First-principles data

Cs2ClBr in P4/mmm (+1.5% biaxial strain in the (001) plane) was studied in PBEsol (remark: without LO-TO splitting), where its top optical phonon equals 87 cm⁻¹.

Within PBEsol, TiP in No. 194 (remark: without LO-TO splitting) is found to have a top optical phonon of 427 cm⁻¹.

rock-salt NbC in Fm-3m was studied in r²SCAN (remark: without LO-TO splitting), where its top optical phonon equals 511 cm⁻¹. In the lab, NbC (Fm-3m) shows a zone-centre TO phonon of 17 THz (zone-centre optical mode, TO and LO not distinguished).

Within LDA, Sn2Pb2S3Se in No. 160 (remark: without LO-TO splitting) is found to have a top optical phonon of 233 cm⁻¹.

InYN2 in No. 166 was studied in PBEsol (remark: without LO-TO splitting), where its top optical phonon equals 544 cm⁻¹.

Within PBEsol, HfTiB4 in P6/mmm (+1.2% uniaxial strain along [0001]) (remark: without LO-TO splitting) is found to have a top optical phonon of 874 cm⁻¹.

ScInN2 in P4/mmm (at 1.5 GPa) was studied in PBE (remark: without LO-TO splitting), where its top optical phonon equals 498 cm⁻¹.

AlIrRuTi in No. 99 (+1% uniaxial strain along [110]) was studied in PET-OMat-S (machine-learned potential) (remark: without LO-TO splitting), where its top optical phonon equals 396 cm⁻¹.

Within PET-OMat-S (machine-learned potential), VTi2NbO8 in No. 35 (remark: without LO-TO splitting) is found to have a top optical phonon of 783 cm⁻¹.

Within MACE-MPA-0 (machine-learned potential), TiBiO3 in No. 160 (remark: without LO-TO splitting) is found to have a top optical phonon of 454 cm⁻¹.

NbPb2ScO6 in No. 25 was studied in MACE-MPA-0+D3(BJ) (machine-learned potential) (remark: without LO-TO splitting), where its top optical phonon equals 709 cm⁻¹.

Al2Co in No. 164 (at 4 GPa) was studied in PBEsol (remark: without LO-TO splitting), where its top optical phonon equals 371 cm⁻¹.

VWCAs in R3m was studied in PET-OMAD-S (machine-learned potential) (remark: without LO-TO splitting), where its top optical phonon equals 702 cm⁻¹.

CdHgTe2 in P3m1 was studied in LDA (remark: without LO-TO splitting), where its top optical phonon equals 151 cm⁻¹.

Within RPBE, nantokite (CuCl) (-2% uniaxial strain along [001]) (remark: without LO-TO splitting) is found to have a top optical phonon of 108 cm⁻¹. Measurements on unstrained CuCl (F-43m) find a highest zone-centre phonon of 166 cm⁻¹ (4.2 K, inelastic neutron scattering).

Within PET-OMat-S (machine-learned potential), Sn2C3Si3 in No. 6 (remark: without LO-TO splitting) is found to have a top optical phonon of 1071 cm⁻¹.